Simulation summary

Task: estimate the r²SCAN result for Ni6 Pb1 Ti1 in P4/mmm.
Answer: elastic tensor component C33 253.1 GPa, elastic tensor component C44 99.69 GPa, Hill-averaged Poisson ratio 0.305, longitudinal sound velocity v_l (polycrystalline) 5.370 km s⁻¹, transverse sound velocity v_t of the polycrystalline aggregate 2.845 km s⁻¹ and Debye characteristic temperature from elastic data 409.5 K

Task: estimate the GGA-PBEsol result for Ti3VC2N2 in R-3m.
Answer: average volume per atom 9.3 Å³ per atom

Task: estimate the GGA-PBEsol result for Al3 Hf2 Zn3 in Pmmm.
Answer: ΔH_f -0.38 eV atom⁻¹
In experiments on Al3 Hf2 Zn3 (alloy, Pm-3m), the formation enthalpy is -360.8 kJ/mol, or -0.4674 eV/atom (300 K, direct drop calorimetry).

Task: estimate the LDA result for Al4 As1 Ga2 P5 in Cm.
Answer: computed lowest direct band-gap energy E_dir 1.561 eV

Q: What does RPA@r²SCAN give for Cu1 O4 Sc2 in I4/mmm (remark: doubtful: it includes the strain energy of another functional's geometry)?
A: The ΔH_f is -2.75 eV atom⁻¹.

Task: estimate the SevenNet-l3i5 (machine-learned potential) result for Co1 Fe3 Mn3 Pt1 in P4mm (+0.75% (001) biaxial strain).
Answer: strain-induced change in total energy 0.781 meV per atom and direction-averaged in-plane stress σ_ip (positive for tension) 1.355 GPa

Q: What does r²SCAN+D4 give for C6 Cl8 O4 in P-1 (pressure: 3 GPa) (remark: doubtful)?
A: The electron effective mass is 5.29 m₀.

Q: What does revTPSS give for Nb1 Pb6 V2 in C222?
A: The computed band gap is 0.00 eV.